{"formula": "MgRh2Bi4", "sg": "R-3m", "case": "Ag substituting for Mg, 1 in 4", "xc": "PBEsol", "substitution energy [eV]": 0.9}
{"formula": "tetragonal Ga5CuCo4(110)", "sg": "P4/mmm", "case": "6.0 Å film", "xc": "r2SCAN", "remark": "doubtful", "density of states within about 0.2 eV of the Fermi level [states/eV per atom]": 0.478, "spin polarisation near the Fermi level [%]": -5.42, "largest spin moment on one atom [μB]": 1.494}
{"formula": "cubic Cu4AuGd", "sg": "F-43m", "xc": "HSEsol", "density of states within about 0.4 eV of the Fermi level [states/eV per atom]": 0.359, "spin polarisation near the Fermi level [%]": -12.42, "largest spin moment on one atom [μB]": 7.105}
{"formula": "PdPt2Si2", "sg": "P4/mbm", "xc": "mBEEF", "volume [Å³ per atom]": 14}
{"formula": "monoclinic Co3Si2Ge2", "sg": "Cm", "xc": "r2SCAN", "mean distance from Ge to its 5 nearest neighbours [Å]": 2.401, "mean distance from Si to its 5 nearest neighbours [Å]": 2.353}
{"formula": "Sc6RuCo", "sg": "I4/mmm", "xc": "PBEsol", "remark": "without LO-TO splitting", "highest zone-center phonon frequency [cm⁻¹]": 261}
{"formula": "hexagonal Zn3Ni2Zr", "sg": "P6/mmm", "case": "neutral zirconium-site vacancy (V(Zr)), 36-atom cell, from the pure elements", "xc": "r2SCAN", "formation energy [eV]": 4.4}
{"formula": "monoclinic ZrTl4S4", "sg": "C2/m", "case": "cesium at the thallium position (Cs(Tl)) (4-fold site), 1 in 12", "xc": "HSE06", "remark": "doubtful: it includes the strain energy of another functional's geometry", "substitution energy [eV]": -1.3}
{"formula": "rhombohedral Sb4Te2S", "sg": "R-3m", "case": "neutral sulfur-site vacancy (V(S)), 28-atom cell", "xc": "HSE06+D3(BJ)", "calculated gap between filled and empty levels [eV]": 0.000}
{"formula": "ZnPt2Rh", "case": "(100)-oriented slab, about 8 Å thick ({110} on the underlying tetragonal axes), with Ir for the outermost Pt", "xc": "r2SCAN", "density of states within about 0.2 eV of the Fermi level [states/eV per atom]": 1.089}
{"formula": "orthorhombic lanthanum scandate", "case": "phosphorus at the oxygen position (P(O)) (4-fold site), 1 in 24", "xc": "PBEsol", "calculated widest gap near the Fermi level [eV]": 2.245, "calculated gap between filled and empty levels [eV]": 0.436, "observed": "undoped LaScO3 (Pnma): band gap = 6.0 eV (onset of optical conductivity)"}
{"formula": "trigonal PdHfTe4", "sg": "P-3m1", "case": "chlorine at the tellurium position (Cl(Te)) (next to 3 Pd), 1 in 16", "xc": "r2SCAN+rVV10", "substitution energy [eV]": -0.5}
{"formula": "FeNiZn2", "sg": "P4/mmm", "case": "(110) surface, 5.5 Å film", "xc": "r2SCAN+rVV10", "density of states within about 0.2 eV of the Fermi level [states/eV per atom]": 0.603, "spin polarisation near the Fermi level [%]": -34.03, "largest spin moment on one atom [μB]": 2.935}
{"formula": "orthorhombic Mn6B2Si", "sg": "Immm", "case": "neutral silicon-site vacancy (V(Si)) (12-fold site), 36-atom cell, from the pure elements", "xc": "MACE-MPA-0 (machine-learned potential)", "formation energy [eV]": 3.2}
{"formula": "rhombohedral lithium indium diselenide(10-10)", "sg": "R-3m", "case": "6.7 Å film", "xc": "r2SCAN", "electron affinity [eV]": 4.4}
{"formula": "CsCaMnCl6", "sg": "C2", "case": "(100) surface, 3.5 Å film", "xc": "r2SCAN", "largest spin moment on one atom [μB]": 3.614}
{"formula": "monoclinic Hf6C3N2O(100)", "sg": "C2/m", "case": "20.5 Å film", "xc": "r2SCAN", "work function [eV]": 2.4}
{"formula": "triclinic GaPO2S2", "sg": "P1", "case": "neutral phosphorus antisite on the gallium site (P(Ga)), 36-atom cell", "xc": "HSE06", "calculated widest gap near the Fermi level [eV]": 4.173, "calculated gap between filled and empty levels [eV]": 4.173}
{"formula": "Co2NiCuAl4", "sg": "Amm2", "case": "In substituting for Al (site 1 of 2), 1 in 16", "xc": "optB88-vdW", "remark": "doubtful: it includes the strain energy of another functional's geometry", "substitution energy [eV]": 1.7}
{"formula": "orthorhombic Sn4Te3S", "sg": "Cmc21", "xc": "HSE06", "calculated band gap [eV]": 0.9}
{"formula": "Mg3HfTi2N6", "sg": "C2/m", "case": "(010) surface, 4.6 Å film", "xc": "HSE06", "electron affinity [eV]": 3.5}
{"formula": "tetragonal Rh2YAs2(100)", "sg": "P4/nmm", "case": "8.3 Å film", "xc": "AM05", "work function [eV]": 3.9}
{"formula": "orthorhombic Zn2Ni3La(110)", "sg": "Cmcm", "case": "6.1 Å film", "xc": "HSE06", "remark": "doubtful: it includes the strain energy of another functional's geometry", "surface energy [J/m²]": 1.2}
{"formula": "orthorhombic AlIn2ScN4", "sg": "Amm2", "case": "neutral indium-site vacancy (V(In)), 32-atom cell", "xc": "GW (G₀W₀@r2SCAN)", "calculated widest gap near the Fermi level [eV]": 0.870, "calculated gap between filled and empty levels [eV]": 0.870}